At the DFT (PBEsol) level, ordered ZnSe0.5S0.5 [Pmn21] shows a volume of 20.7 Å³ per atom. At the DFT (PBEsol) level, ordered Ga0.75Al0.25P0.25As0.75 [R3m] shows a volume of 22.1 Å³ per atom. At the revPBE level, Cs2SnI6 [Fm-3m] shows a volume of 55.8 Å³ per atom. In the lab, it shows a volume of 43.67 Å³/atom (293 K, diffraction). At the DFT (PBEsol) level, cubic BaSnO3 shows a volume of 14.1 Å³ per atom. Experiment gives it a volume of 13.87 Å³/atom (diffraction). According to DFT (PBEsol), ordered Mg0.5Cd0.5SiAs2 [I-4] has a volume of 23.5 Å³ per atom. At the DFT (PBEsol) level, beta-MoB2 [R-3m] shows a volume of 9.0 Å³ per atom. In experiments on MoB2 (P6/mmm), the volume is 8.14 Å³/atom (diffraction). At the PET-OMAD-S (machine-learned potential) level, PtSn4 [Ccce] shows a volume of 23.4 Å³ per atom. In experiments on PtSn4 (Ccce), the volume is 23.39 Å³/atom (diffraction). At the MACE-MPA-0 (machine-learned potential) level, PdNiGe2 [Pmn21] shows a volume of 15.2 Å³ per atom. At the CHGNet 0.3.0 (machine-learned potential) level, ordered Ta0.5Nb0.5Te4 [P422] shows a volume of 31.3 Å³ per atom. According to EAM (force field), Cu4Al3 [R-3m] has a volume of 14.1 Å³ per atom. According to DFT (PBE), HfZrO4 [Pban] has a volume of 11.3 Å³ per atom. According to DFT (PBE), Cs2CdF4 [I4/mmm] has a volume of 22.3 Å³ per atom. According to DFT (PBEsol), ordered CaHf0.5Zr0.5S3 [Pmc21] has a volume of 20.8 Å³ per atom. According to PET-OMat-S+D3(BJ) (machine-learned potential), ordered Sn0.75Si0.25C [P-43m] has a volume of 14.4 Å³ per atom. At the PET-MAD-S 1.6 (machine-learned potential) level, ScRu [R-3m] shows a volume of 16.3 Å³ per atom. When ScRu (Pm-3m) is measured, the volume is 16.43 Å³/atom (diffraction). At the DFT (PBE) level, YCu [Pm-3m] shows a volume of 21.1 Å³ per atom. At the PET-OMAD-S (machine-learned potential) level, SnSi2Ge [P3m1] shows a volume of 24.0 Å³ per atom. According to Stillinger-Weber (force field), ordered Cd0.25Hg0.75Se0.25S0.25Te0.5 [Cm] has a volume of 29.9 Å³ per atom. At the vdW-DF2 level, ordered Ba0.5Ca0.5SnO3 [Fm-3m] shows a volume of 15.1 Å³ per atom. At the DFT (PBEsol) level, Ba2ZrSnO6 [Fm-3m] shows a volume of 14.3 Å³ per atom. According to PET-OMat-S (machine-learned potential), InAl2N3 [Cm] has a volume of 12.3 Å³ per atom. According to DFT (PBEsol), B1 ZnS has a volume of 15.8 Å³ per atom. In the lab, ZnS (16-layer polytype, P63mc) shows a volume of 19.78 Å³/atom (diffraction). At the PET-OMat-S (machine-learned potential) level, Fe2Ni [Cmme] shows a volume of 11.3 Å³ per atom. At the CHGNet 0.3.0+D3(BJ) (machine-learned potential) level, wurtzite CdS [P63mc] shows a volume of 25.3 Å³ per atom. Experiment gives CdS (P63mc) a volume of 25.12 Å³/atom (diffraction).